{"compound": "Ti2N2O", "space_group": "I4/mmm", "system": "keeping the Zr2N2O lattice", "method": "PET-MAD-S 1.6 (machine-learned potential)", "remark": "without LO-TO splitting", "highest optical phonon frequency at Γ [cm-1]": 507}
{"compound": "Ba4Y3LuO10", "space_group": "Cm", "method": "DFT-r2SCAN", "a [Å]": 8.931, "b lattice parameter [Å]": 16.61, "lattice parameter c [Å]": 6.218, "density [g/cm3]": 5.772, "average nearest-neighbor distance ⟨dNN⟩ [Å]": 2.266, "conventional-cell β [degrees]": 134.1}
{"compound": "MgMnNi4Au2N2", "space_group": "I4/mmm", "method": "DFT-r2SCAN", "remark": "not the ground state", "mean atomic volume [Å3/atom]": 11.7}
{"compound": "gamma′-tetracobalt nitride", "system": "ε_[111] = -2%, uniaxial", "experiment": "Co4N (Pm-3m): ordered moment 1.43 μB (film, for Co, 300 K, XMCD)", "method": "DFT-r2SCAN", "D(E) averaged from about 0.2 eV below to about 0.2 eV above EF [states/eV per atom]": 0.900, "degree of spin polarisation around EF [%]": -77.60, "largest on-site spin moment [μ_B]": 2.100, "strain energy per atom [meV per atom]": 2.199, "uniaxial stress (tension positive) [GPa]": -4.121}
{"compound": "Ba4SSe3", "space_group": "Cmmm", "system": "+1.2% biaxial strain in the (100) plane", "method": "DFT-PBEsol", "remark": "without LO-TO splitting", "highest optical phonon frequency at Γ [cm-1]": 172}
{"compound": "In7P2As2Sb3", "space_group": "R3m", "system": "+1.2% uniaxial strain along [0001]", "method": "DFT-r2SCAN", "mean transverse normal strain [%]": -0.274}
{"compound": "LaTiPt2Zn", "space_group": "I-4m2", "system": "+0.75% biaxial strain in the (100) plane", "method": "DFT-r2SCAN", "remark": "without LO-TO splitting", "highest optical phonon frequency at Γ [cm-1]": 224}
{"compound": "CsRb2InBr3Cl", "space_group": "Pm", "method": "DFT-r2SCAN", "mean atomic volume [Å3/atom]": 41.0}
{"compound": "MgYScPt2", "space_group": "F222", "method": "r²SCAN+SOC", "mean atomic volume [Å3/atom]": 20.7}
{"compound": "silicon diselenide", "space_group": "Ibam", "system": "P = 2 GPa", "experiment": "SiSe2 (Ibam) at ambient pressure: volume 28.28 Å³/atom (diffraction)", "method": "r²SCAN+rVV10", "mean atomic volume [Å3/atom]": 25.1}
{"compound": "RbCa2BO3Br2", "space_group": "R32", "method": "DFT-PBEsol", "remark": "without LO-TO splitting", "highest optical phonon frequency at Γ [cm-1]": 1218}
{"compound": "SnZn4S5", "space_group": "Imm2", "system": "keeping the SnZn4Se5 lattice", "method": "DFT-PBEsol", "remark": "doubtful: the cells may differ in a second way, such as a distortion that only some of them made, so their differences needn't come from the stated change; without LO-TO splitting", "highest optical phonon frequency at Γ [cm-1]": 279}